Calculated properties

## TiPt2S3Se3 (space group #156)
vdW-DF3-opt2 results
computed E_gap: 0.00 eV

## L12 Ni3Sn (space group Pm-3m), +0.8% uniaxial strain along [001]
HISS results
computed E_gap: 0.00 eV
lab value: unstrained Ni3Sn (P63/mmc): band gap 0 eV (a metal, no gap)

## ordered Sn0.25Si0.75O2 (space group #65), keeping the GeSi3O8 lattice
PBEsol results
computed E_gap: 4.40 eV

## Au4Al2Sn3BiSb2 (space group #121)
HSE06 results
computed E_gap: 0.00 eV

## VPd2Au (space group P4/mmm)
HSE06 results
computed E_gap: 0.00 eV

## GaPSSe3 (space group P1), on the lattice of AlPSSe3
LDA results
computed E_gap: 1.52 eV

## Ca2Mg3Pd2 (space group #12), biaxially strained by +2% in the (001) plane
HSE06 results
computed E_gap: 0.00 eV

## Cu2HgIn2Se4S (space group #8)
N12-SX results
computed E_gap: 0.43 eV

## Fe2Ni3Au (space group P4/mmm), on the lattice of Fe2Ni3Cu
PBEsol results
computed E_gap: 0.00 eV

## Pb2Sn2HgS5 (space group #8), biaxially strained by +0.75% in the (010) plane
RS-DDH+SOC results
computed E_gap: 0.78 eV

## aluminium antimonate (space group #65)
TASK results
computed E_gap: 3.57 eV

## lanthanum orthovanadate (space group #125), P = 1.5 GPa
PBEsol results
computed E_gap: 2.50 eV
lab value: LaVO4 (monoclinic monazite, P21/c) at ambient pressure: band gap 3.5 eV (powder)

## LaOs2Si2 (space group #139)
HISS results
computed E_gap: 0.00 eV

## HgAl2Te4 (space group I-4)
LDA results
computed E_gap: 1.10 eV

## Ge3Se4O2 (space group #1)
GW (G0W0 from r2SCAN) results
computed E_gap: 2.64 eV

## BaSrPd2As2 (space group P-3m1)
SCAN+rVV10 results
computed E_gap: 0.00 eV

## wolframite InTaO4 (space group P2/c), +1% biaxial strain in the (001) plane
HSE12s results
computed E_gap: 5.66 eV

## SiH3I (space group #31), keeping the SiH3Br lattice
r2SCAN+D3(BJ) results
computed E_gap: 3.72 eV

## Nb4S3Se2Te3 (space group P3m1)
rVV10 results
computed E_gap: 0.00 eV

## wurtzite boron monophosphide, biaxially strained by -2% in the (0001) plane
M06-HF results
computed E_gap: 5.11 eV
lab value: unstrained BP (zinc blende, F-43m): band gap 2.0 eV

## Sr2ScBiO6 (space group R-3)
r2SCAN results
computed E_gap: 2.71 eV

## V6PtNi (space group #200)
WC results
computed E_gap: 0.00 eV

## Cd7S4TeSe2 (space group #8)
HSE06 results
computed E_gap: 1.23 eV

## ordered Hg0.5Zn0.5Se (space group #115), P = 4.5 GPa
HSE06 results
computed E_gap: 1.08 eV

## W2MoNi (space group #123)
PBEsol results
computed E_gap: 0.00 eV

## CaCu2SeS (space group C2/m)
LDA results
computed E_gap: 0.67 eV

## Zr2PtAl3 (space group Cmmm)
HSE06 results
computed E_gap: 0.00 eV

## TiAu2Sn (space group #123)
HSE06 results
computed E_gap: 0.00 eV

## BaBi2O4 (space group R-3m)
optB88-vdW results
computed E_gap: 2.27 eV

## germanium (space group #139)
HSE06 results
computed E_gap: 0.00 eV

## BaHOI (space group P63mc), at 1.5 GPa
evGW0@PBEsol results
computed E_gap: 6.19 eV

## ZrTe (space group P4/nmm), +2.4% biaxial strain in the (001) plane, other dimensions held
rVV10 results
computed E_gap: 0.00 eV